First-principles data

Within r²SCAN+rVV10, NbO$_{2}$Cl [Ama2] is found to have an atomic volume of 18 Å3/atom.
CsLiTeO3 [R3m] was studied in BEEF-vdW, where its atomic volume equals 25 Å3/atom.
Within r²SCAN+rVV10, ordered Sn$_{0.25}$Ge$_{0.75}$Te [R3m] is found to have an atomic volume of 29 Å3/atom.
Within r²SCAN, Sc$_{2}$NiB$_{2}$ [P$\bar{6}$m2] is found to have an atomic volume of 13 Å3/atom.
Within r²SCAN, TcRuOs$_{7}$C [P3m1] is found to have an atomic volume of 13 Å3/atom.
PrHF$_{2}$ [I4/mmm] was studied in r²SCAN, where its atomic volume equals 12 Å3/atom.
Within GGA-PBEsol, Rb$_{2}$AgRhBr$_{6}$ [P$\bar{3}$m1] is found to have an atomic volume of 31 Å3/atom.
K$_{4}$GeSe$_{4}$ [P$\bar{4}$3n] was studied in r²SCAN+rVV10, where its atomic volume equals 32 Å3/atom.
β-K2SO4-type Cs2SeO4 [Pnma] was studied in r²SCAN+rVV10, where its atomic volume equals 21 Å3/atom. When it is measured, the volume is 21.71 Å³/atom (diffraction).
HfSeS [P3m1] was studied in rev-vdW-DF2, where its atomic volume equals 24 Å3/atom.
Within r²SCAN, CaIn$_{2}$O$_{4}$ [C2/m] is found to have an atomic volume of 14 Å3/atom.
Within r²SCAN, Mo$_{5}$SiP$_{2}$ [Fmmm] (nonmagnetic calculation) is found to have an atomic volume of 14 Å3/atom.